{"formula": "InGaY2N4", "sg": "P-42m, tetragonal", "xc": "PBEsol", "hole conductivity effective mass (directional harmonic mean) [mₑ]": 1.646}
{"formula": "zinc-blende InSb", "sg": "F-43m", "experiment": "Knoop hardness 2.2 GPa, longitudinal speed of sound 3.4 km/s, transverse speed of sound 1.91 km/s (293 K), Debye temperature 200 K (calorimetric, limit at 0 K)", "xc": "PBE", "empirical-model Hv [GPa]": 2.955, "longitudinal wave velocity of the polycrystalline aggregate [km s⁻¹]": 3.420, "v_t (polycrystal) [km s⁻¹]": 1.899, "θ_D^el [K]": 190.4}